Calculated properties

A Nb-for-Ta substitution (NbTa) in tetragonal Ta2Sr3O7 in I4/mmm (1 in 4) was studied in PBEsol, where its substitution energy equals 0.0 eV.
Within r²SCAN-L, orthorhombic Al2AuPtCa in Fmm2 is found to have a density of states within about 0.4 eV of the Fermi level of 0.478 states/eV per atom.
A neutral P vacancy defect (VP) (site 3 of 3) in orthorhombic In6NP5 in Pmm2 (24-atom cell, from the pure elements) was studied in LDA (remark: doubtful: it includes the strain energy of another functional's geometry), where its formation energy equals 2.4 eV.
orthorhombic BiSc2SbO8(010) in Cmmm (10.4 Å film) was studied in TM, where its electron affinity equals 6.5 eV.
Within TASK, monoclinic Au2Ca5(001) in C2/c (3.8 Å film) is found to have a density of states within about 0.2 eV of the Fermi level of 0.447 states/eV per atom.
A neutral As vacancy defect (VAs) in hexagonal BeNaAs in P63/mmc (54-atom cell, from the pure elements) was studied in MACE-MPA-0 (machine-learned potential), where its formation energy equals 3.4 eV.
A neutral Ag vacancy defect (VAg) (site 2 of 3) in tetragonal Ag5Sc4Mg in P4/mmm (40-atom cell) was studied in r2SCAN, where its mean outward shift of the defect site's first shell of neighbours equals -0.043 Å and its largest shift of a host atom equals 0.072 Å.
Within r2SCAN, orthorhombic PtNa2Te2(100) in Cmc21 (7.8 Å film) is found to have an ionization energy of 4.6 eV.
Within LDA, trigonal TaSi2C3(11-20) in P3m1 (8.5 Å film) is found to have a density of states within about 0.2 eV of the Fermi level of 0.358 states/eV per atom.
Within PBEsol, a neutral Nb vacancy defect (VNb) in cubic GaCr4Nb in F-43m (24-atom cell, from the pure elements) is found to have a formation energy of 4.9 eV.
Within HSEsol, a (110) film of IrPtGe4 (about 8 Å thick) is found to have a work function of 5.0 eV.
A neutral Li vacancy defect (VLi) (site 1 of 3) in monoclinic NbLi5O5 in C2/c (44-atom cell) was studied in PBEsol, where its net spin moment of the cell equals 1 μB and its largest spin moment on one atom equals 0.192 μB.
Within r²SCAN+rVV10, a Cu-for-Zr substitution (CuZr) (4-fold site) in tetragonal Zr3GeO8 in I-42m (1 in 12) is found to have a substitution energy of 12.2 eV.
Within r2SCAN, orthorhombic Pt3MnSr2Si4 in C222 is found to have a lattice constant a of 6.020 Å, a lattice constant b of 6.044 Å and a lattice constant c of 10.14 Å.
tetragonal Al5RhRu4(110) in P4/mmm (8.4 Å film) was studied in HSE06, where its calculated band gap equals 0.0 eV.
Within BEEF-vdW, hexagonal Hf2CSb(11-20) in P63/mmc (5.1 Å film) is found to have a calculated band gap of 0.0 eV.
Within HSE06, Ag5In2Sn in Pmmm (remark: doubtful: the k-mesh, or the interpolation on it, may be too coarse) is found to have a density of states within about 0.4 eV of the Fermi level of 0.287 states/eV per atom.
Sc8C4S2TeSe in Imm2 was studied in PET-OMAD-S (machine-learned potential), where its transverse speed of sound in a polycrystal equals 4.288 km/s and its elastic Debye temperature equals 562.2 K.
monoclinic Sn2Ca2Ba2AsP3 in Cm was studied in PBEsol, where its formation energy equals -0.9 eV per atom.
Within PBEsol, monoclinic Ni2CoPtB4 in Pm is found to have a density of states within about 0.4 eV of the Fermi level of 0.461 states/eV per atom.
Within r2SCAN, orthorhombic TaCa2Na3O6(001) in Fddd (14.6 Å film) is found to have an ionization energy of 3.9 eV.
monoclinic Sn3ZrZn2O10 in Cm was studied in PBEsol (remark: doubtful), where its hole mass (harmonic mean over directions) equals 1.617 m_e.
tetragonal GaMoO4 in I41/a was studied in MACE-MPA-0 (machine-learned potential), where its shear modulus (Hill average) equals 65.42 GPa, its Young's modulus (Hill average) equals 177.5 GPa, its highest zone-centre vibration of the computed cell equals 667.0 cm⁻¹, its Poisson's ratio (Hill average) equals 0.356, its longitudinal speed of sound in a polycrystal equals 6.885 km/s and its transverse speed of sound in a polycrystal equals 3.252 km/s.
Within MACE-MPA-0 (machine-learned potential), tetragonal Al4Au5RhFe2 in I4/mmm is found to have a volume of 15 Å³ per atom.
Within PBEsol, cubic Ir2Ba in P4332 is found to have a Poisson's ratio (Hill average) of 0.385, a longitudinal speed of sound in a polycrystal of 3.491 km/s, a transverse speed of sound in a polycrystal of 1.509 km/s and an elastic Debye temperature of 173.7 K. Experimentally, Ir2Ba (Fd-3m) has a Debye temperature of 147 K (polycrystal, calorimetric, T³ term of the low-temperature heat capacity).
Within r2SCAN, orthorhombic Mn2Fe3VGe2N2 in Fmm2 (remark: doubtful: it includes the strain energy of another functional's geometry) is found to have a formation energy of -0.2 eV per atom.
monoclinic AlIn2Sc4N7 in C2/m was studied in HSE06, where its calculated widest gap near the Fermi level equals 2.042 eV and its calculated gap between filled and empty levels equals 2.042 eV.
Within r2SCAN, Hf6ZrN7 in C2/m is found to have a lattice constant a of 5.550 Å, a lattice constant b of 3.204 Å and a lattice constant c of 18.45 Å.
A Nb-for-Ta substitution (NbTa) in tetragonal Pt2MnTa in P4/mmm (1 in 8) was studied in PBEsol, where its net spin moment of the cell equals 15.36 μB and its largest spin moment on one atom equals 2.423 μB.
Within AM05, hexagonal Al2NiPtTi2 in P-6m2 is found to have a density of states within about 0.4 eV of the Fermi level of 0.821 states/eV per atom.
A neutral Ga self-interstitial (Ga_i) in monoclinic Al2Ga2AsSb3 in C2 (32-atom cell) was studied in HSE06, where its calculated widest gap near the Fermi level equals 0.970 eV and its calculated gap between filled and empty levels equals 0.000 eV.
tetragonal FeCuCa2O3Se(100) in P4/nmm (9.5 Å film) was studied in MACE-MPA-0 (machine-learned potential), where its surface energy equals 0.7 J/m².